Simulation summary

Calculations on lithium iridate in C2/m, #12 with PET-OMat-S (machine-learned potential) yield a V/N of 13 Å³ per atom.
With PBE, we obtain for W3Mo5N8 in P3m1 (+2% biaxial strain in the (0001) plane) a V/N of 10 Å³ per atom.
Calculations on Sr6SnPbO2 in I4/mmm, #139 with PET-MAD-S 1.6 (machine-learned potential) yield a V/N of 27 Å³ per atom.
With rev-vdW-DF2, we obtain for lead selenide in Cmcm, #63 (at 1 GPa) a V/N of 28 Å³ per atom. In the lab, PbSe (Fm-3m) at ambient pressure shows a volume of 28.67 Å³/atom (298 K, diffraction).